Calculated properties

PBE predicts that double perovskite WZnSr2O6 (P21/c) has a volume per atom of 13 Å³ per atom. When it is measured, the volume is 12.52 Å³/atom (diffraction).
HSE06@PBE gives a (100)-oriented AlGa2P3 surface (I-4m2) (3.9 Å film) an EA of 3.4 eV.
LDA gives an ultrathin sheet of VMoS4 a calculated bandgap energy of 0.0 eV.
r²SCAN predicts that Mo4ZrHf (F-43m) has a calculated bandgap energy of 0.0 eV.
SCAN gives a (001)-oriented B1 KF surface (21.2 Å film) an ionization energy of 6.4 eV. As measured, KF (Fm-3m) has an ionisation energy of 10.44 eV (photoelectric threshold).
rSCAN predicts that a V_{As}^0 center in CuAu-ordered Ga2PAs (32-atom cell) (remark: doubtful: the moment doesn't fit the electron count, so bands are partly filled on this k-mesh) has a total magnetic moment per cell of 0.852 Bohr magnetons and a largest on-site spin moment of 0.044 Bohr magnetons.
PBE gives a neutral Cu interstitial in ZnHfSb2 (R3m) (28-atom cell) a largest host-atom relaxation distance of 2.494 angstrom.
PBE predicts that a (100)-oriented MoP2 surface (C2/m) (11.2 Å film) has a D(E) averaged from about 0.2 eV below to about 0.2 eV above E_F of 0.399 states/eV per atom.